Simulation summary

Task: estimate the DFT-r2SCAN result for rock-salt CaS [Fm-3m].
Answer: cell volume per atom 23 Å³ per atom
In experiments on it, the volume is 23.03 Å³/atom (diffraction).

Q: What does optB88-vdW give for alpha-cesium chloride?
A: The longitudinal velocity of sound is 2.99 km/s, the transverse sound velocity is 1.72 km/s and the θ_Debye is 174 K.
When CsCl (Pm-3m) is measured, the longitudinal speed of sound is 2.809 km/s (CsCl type, 298 K, Hill average from single-crystal constants, ultrasonic pulse), the transverse speed of sound is 1.594 km/s (CsCl type, 286 K, Hill average from single-crystal constants, ultrasonic pulse) and the Debye temperature is 160.5 K (CsCl type, 298 K, from elastic constants, Hill average from single-crystal constants).

Task: estimate the revPBE result for Rb2CuVS4 [Fddd].
Answer: calculated band gap Eg 1.2 eV

Task: estimate the revPBE+D3 result for L12 TaRh3.
Answer: net magnetic moment μ 0.0 μB per atom

Q: What does BLYP give for Ca4Al6WO16 [I-43m]?
A: The isotropic modulus of rigidity is 35.7 GPa, the polycrystalline elastic modulus E is 93.2 GPa, the Poisson's ratio (polycrystalline average) is 0.306, the elastic tensor component C11 is 107 GPa, the elastic tensor component C12 is 66.7 GPa and the elastic tensor component C13 is 66.7 GPa.

Q: What does optB88-vdW give for aluminum iodide [P21/c]?
A: The formation energy per atom is -0.7 eV/atom.
In the lab, it shows a formation enthalpy of -314.6 kJ/mol (298.15 K).

Task: estimate the revPBE result for cubic barium titanate [Pm-3m].
Answer: formation energy per atom -2.9 eV/atom
When BaTiO3 (P4mm) is measured, the formation enthalpy is -1659.8 kJ/mol (298 K).

Q: What does r2SCAN+rVV10 give for CsCl-type ScRu?
A: The binding energy per atom relative to free atoms is 6.00 eV/atom.